First-principles data

We ran MACE-MPA-0 (machine-learned potential) on hexagonal La2O3 (P-3m1, #164) (-0.75% uniaxial strain along [1-100]) and found that its volume is 16.5 Å³ per atom. Experimentally, unstrained La2O3 (Ia-3) has a volume of 18.62 Å³/atom (diffraction).
When Ge2SiSn (P3m1, #156) is calculated with GFN1-xTB (tight binding), the volume is 25.5 Å³ per atom.